Calculations on RuIr2NiSi8 (space group P2/m) with PET-OMat-S (machine-learned potential) yield an arithmetic mean of the Voigt and Reuss shear moduli of 43.08 GPa, an isotropic Young's modulus in the Voigt–Reuss–Hill (VRH) scheme of 118.8 GPa and a highest Γ-point phonon frequency of the simulation cell of 379.5 cm-1.
Calculations on Fe3Cu (space group Pm-3m) with EAM (force field) yield an arithmetic mean of the Voigt and Reuss shear moduli of 32.90 GPa, an isotropic Young's modulus in the Voigt–Reuss–Hill (VRH) scheme of 89.87 GPa, a highest Γ-point phonon frequency of the simulation cell of 264.9 cm-1, an enthalpy of mixing ΔH_mix with respect to pure Fm-3m copper and Fm-3m iron of 6.669 meV/atom, a Poisson's ratio νH in the Hill approximation of 0.366 and a longitudinal sound velocity vl (polycrystalline) of 4.409 km/s.
Calculations on HgZnSeTe (space group P3m1) with PET-OMAD-S (machine-learned potential) yield an arithmetic mean of the Voigt and Reuss shear moduli of 17.73 GPa, an isotropic Young's modulus in the Voigt–Reuss–Hill (VRH) scheme of 47.45 GPa, a c11 of 72.14 GPa, a c12 of 39.90 GPa, a c13 of 30.55 GPa and a c33 of 94.96 GPa.
With GGA-PBEsol, we obtain for zinc-blende GaSb (space group F-43m) an arithmetic mean of the Voigt and Reuss shear moduli of 30.76 GPa, an isotropic Young's modulus in the Voigt–Reuss–Hill (VRH) scheme of 76.90 GPa, a c11 of 80.08 GPa, a c12 of 36.91 GPa, a c44 of 39.00 GPa and a Poisson's ratio νH in the Hill approximation of 0.250. Experimentally, GaSb (F-43m) has a shear modulus of 34.2 GPa (isotropic average of measured elastic constants), a Young's modulus of 88 GPa (zincblende, isotropic polycrystal average), a C11 of 88.3 GPa (zincblende, 300 K), a C12 of 40.4 GPa (cubic, 298 K), a C44 of 43.25 GPa (zincblende, single crystal, 298 K) and a Poisson's ratio of 0.31 (zincblende).
Calculations on Ga3Al5Sb3As5 (space group Cm) with PET-OMat-S+D3(BJ) (machine-learned potential) yield an arithmetic mean of the Voigt and Reuss shear moduli of 34.45 GPa, an isotropic Young's modulus in the Voigt–Reuss–Hill (VRH) scheme of 87.26 GPa, a highest Γ-point phonon frequency of the simulation cell of 360.1 cm-1, a mixing energy relative to Ga3Al5Sb8 and Ga3Al5As8 in the Cm structure of 29.27 meV/atom, a Poisson's ratio νH in the Hill approximation of 0.266 and a theoretical Vickers hardness (Hv, empirical model) of 5.203 GPa.
With GFN1-xTB (tight binding), we obtain for Al5GaAs6 (space group P31m) an arithmetic mean of the Voigt and Reuss shear moduli of 28.59 GPa, an isotropic Young's modulus in the Voigt–Reuss–Hill (VRH) scheme of 74.86 GPa and a mixing energy relative to GaAs and AlAs in the P63mc structure of -15.99 meV/atom.
With PET-OMat-S (machine-learned potential), we obtain for Zr3WO8 (space group P1) an arithmetic mean of the Voigt and Reuss shear moduli of 88.94 GPa, an isotropic Young's modulus in the Voigt–Reuss–Hill (VRH) scheme of 232.0 GPa, a highest Γ-point phonon frequency of the simulation cell of 706.1 cm-1, a Poisson's ratio νH in the Hill approximation of 0.304, a longitudinal sound velocity vl (polycrystalline) of 6.832 km/s and a vt (polycrystal) of 3.623 km/s.
With GFN1-xTB (tight binding), we obtain for Pb8TeSSe6 (space group P2/m) an arithmetic mean of the Voigt and Reuss shear moduli of 47.71 GPa, an isotropic Young's modulus in the Voigt–Reuss–Hill (VRH) scheme of 123.1 GPa, a highest Γ-point phonon frequency of the simulation cell of 250.8 cm-1, a mixing energy relative to Pb4SSe3 and Pb4TeSe3 in the R-3m structure of 9.127 meV/atom, a Poisson's ratio νH in the Hill approximation of 0.290 and a longitudinal sound velocity vl (polycrystalline) of 4.210 km/s.
Calculations on In6Ga2Se5S3 (space group Pm) with PET-OMat-S+D3(BJ) (machine-learned potential) yield an arithmetic mean of the Voigt and Reuss shear moduli of 15.45 GPa, an isotropic Young's modulus in the Voigt–Reuss–Hill (VRH) scheme of 39.36 GPa and a Poisson's ratio νH in the Hill approximation of 0.274.
With PET-OMAD-S (machine-learned potential), we obtain for AuCu2Sn (space group Ama2) an arithmetic mean of the Voigt and Reuss shear moduli of 27.63 GPa, an isotropic Young's modulus in the Voigt–Reuss–Hill (VRH) scheme of 76.40 GPa, a Poisson's ratio νH in the Hill approximation of 0.383, a longitudinal sound velocity vl (polycrystalline) of 3.519 km/s, a vt (polycrystal) of 1.534 km/s and a θD from elastic constants of 206.2 K.
Calculations on TaW5Nb2C6 (space group Pm) with PET-OMat-S (machine-learned potential) yield an arithmetic mean of the Voigt and Reuss shear moduli of 127.7 GPa, an isotropic Young's modulus in the Voigt–Reuss–Hill (VRH) scheme of 336.6 GPa, a highest Γ-point phonon frequency of the simulation cell of 705.9 cm-1, a mixing energy relative to Ta3NbC3 and W3NbC3 in the R3m structure of -3.144 meV/atom, a Poisson's ratio νH in the Hill approximation of 0.318 and a longitudinal sound velocity vl (polycrystalline) of 5.924 km/s.
With EAM (force field), we obtain for Co2PtPd (space group Pmmm) an arithmetic mean of the Voigt and Reuss shear moduli of 66.18 GPa, an isotropic Young's modulus in the Voigt–Reuss–Hill (VRH) scheme of 180.6 GPa, a Poisson's ratio νH in the Hill approximation of 0.365, a longitudinal sound velocity vl (polycrystalline) of 4.809 km/s, a vt (polycrystal) of 2.220 km/s and a θD from elastic constants of 316.9 K.
With MACE-MPA-0+D3(BJ) (machine-learned potential), we obtain for Cd2In3GaO8 (space group R-3m) an arithmetic mean of the Voigt and Reuss shear moduli of 44.81 GPa, an isotropic Young's modulus in the Voigt–Reuss–Hill (VRH) scheme of 121.1 GPa, a highest Γ-point phonon frequency of the simulation cell of 605.4 cm-1 and a mixing energy relative to CdIn2O4 and CdGa2O4 in the Fd-3m structure of 14.24 meV/atom.
With GFN1-xTB (tight binding), we obtain for Ge3Sn3Si2 (space group Cm) an arithmetic mean of the Voigt and Reuss shear moduli of 25.42 GPa, an isotropic Young's modulus in the Voigt–Reuss–Hill (VRH) scheme of 67.61 GPa, a highest Γ-point phonon frequency of the simulation cell of 371.7 cm-1 and a mixing energy relative to Ge3Si5 and Ge3Sn5 in the Cm structure of 51.56 meV/atom.
With GGA-PBEsol, we obtain for Ba2HF3 (space group R3m) an arithmetic mean of the Voigt and Reuss shear moduli of 24.55 GPa, an isotropic Young's modulus in the Voigt–Reuss–Hill (VRH) scheme of 63.77 GPa, a c11 of 86.45 GPa, a c12 of 36.65 GPa and a c13 of 35.68 GPa.
With MACE-MPA-0 (machine-learned potential), we obtain for Cu2ZnGeSe4 (space group I-4) an arithmetic mean of the Voigt and Reuss shear moduli of 23.82 GPa, an isotropic Young's modulus in the Voigt–Reuss–Hill (VRH) scheme of 62.81 GPa, a c11 of 78.57 GPa, a c12 of 47.94 GPa, a c13 of 47.92 GPa and a c33 of 74.66 GPa.
Calculations on SrCaTi2O6 (space group Fm-3m) with GGA-PBE yield an arithmetic mean of the Voigt and Reuss shear moduli of 107.9 GPa and an isotropic Young's modulus in the Voigt–Reuss–Hill (VRH) scheme of 267.6 GPa.
Calculations on ordered Ge0.375Si0.625 (space group Amm2) with GFN1-xTB (tight binding) yield an arithmetic mean of the Voigt and Reuss shear moduli of 41.19 GPa, an isotropic Young's modulus in the Voigt–Reuss–Hill (VRH) scheme of 105.4 GPa, a Poisson's ratio νH in the Hill approximation of 0.279, a theoretical Vickers hardness (Hv, empirical model) of 6.220 GPa, a longitudinal sound velocity vl (polycrystalline) of 6.421 km/s and a vt (polycrystal) of 3.555 km/s.
Calculations on ordered Cs0.5Rb0.5Br (space group P4/mmm) with SevenNet-l3i5 (machine-learned potential) yield an arithmetic mean of the Voigt and Reuss shear moduli of 5.90 GPa, an isotropic Young's modulus in the Voigt–Reuss–Hill (VRH) scheme of 15.48 GPa, a c11 of 29.91 GPa, a c12 of 5.63 GPa, a c13 of 5.86 GPa and a c33 of 29.83 GPa.
With GGA-PBE, we obtain for InAl3Sb4 (space group Pmm2) an arithmetic mean of the Voigt and Reuss shear moduli of 26.29 GPa, an isotropic Young's modulus in the Voigt–Reuss–Hill (VRH) scheme of 66.28 GPa, a Poisson's ratio νH in the Hill approximation of 0.261, a theoretical Vickers hardness (Hv, empirical model) of 3.969 GPa, a longitudinal sound velocity vl (polycrystalline) of 4.258 km/s and a vt (polycrystal) of 2.423 km/s.
Calculations on Al2CS (space group R3m) with PET-MAD-S 1.6 (machine-learned potential) yield an arithmetic mean of the Voigt and Reuss shear moduli of 67.04 GPa, an isotropic Young's modulus in the Voigt–Reuss–Hill (VRH) scheme of 163.6 GPa, a c11 of 226.6 GPa, a c12 of 55.26 GPa, a c13 of 32.32 GPa and a c33 of 189.2 GPa.
With PET-MAD-S 1.6 (machine-learned potential), we obtain for Ta2NbN3 (space group P3) an arithmetic mean of the Voigt and Reuss shear moduli of 175.2 GPa, an isotropic Young's modulus in the Voigt–Reuss–Hill (VRH) scheme of 433.6 GPa, a c11 of 488.5 GPa, a c12 of 205.2 GPa, a c13 of 120.4 GPa and a c33 of 611.5 GPa.
With MACE-MPA-0 (machine-learned potential), we obtain for Ni3GeSi2 (space group Pmmn) an arithmetic mean of the Voigt and Reuss shear moduli of 62.30 GPa, an isotropic Young's modulus in the Voigt–Reuss–Hill (VRH) scheme of 165.8 GPa, a Poisson's ratio νH in the Hill approximation of 0.331, a longitudinal sound velocity vl (polycrystalline) of 5.943 km/s, a vt (polycrystal) of 2.989 km/s and a θD from elastic constants of 434.7 K.
With MACE-MPA-0+D3(BJ) (machine-learned potential), we obtain for Li4PCl (space group R-3m) an arithmetic mean of the Voigt and Reuss shear moduli of 17.80 GPa, an isotropic Young's modulus in the Voigt–Reuss–Hill (VRH) scheme of 43.92 GPa, a c11 of 63.72 GPa, a c12 of 13.36 GPa, a c13 of 11.81 GPa and a c33 of 48.27 GPa.